First-principles data

| crystal | space group | method | calculated smallest direct gap [eV] | expt. |
|---|---|---|---|---|
| Ta₂O₅ (tantalum(V) oxide) | Cmcm | LAK | 3.881 | Ta2O5 (Amm2): band gap = 4.0 eV (powder, diffuse reflectance) |